Computed values

| formula | space group | case | observed | theory | result |
|---|---|---|---|---|---|
| ordered Sc₂Cd₀.₅Zn₀.₅Cu | R3̄m | ε_biax = +1.5% in the (0001) plane | - | hybrid DFT (HSE06) | calculated band gap 0.00 eV |
| C₁₀H₁₆N₄O₄ | P2₁/c | at 2 GPa | C10H16N4O4 (P21/c) at ambient pressure: volume = 9.65 Å³/atom (diffraction) | r²SCAN+D3(BJ) | volume 8.4 Å³/atom |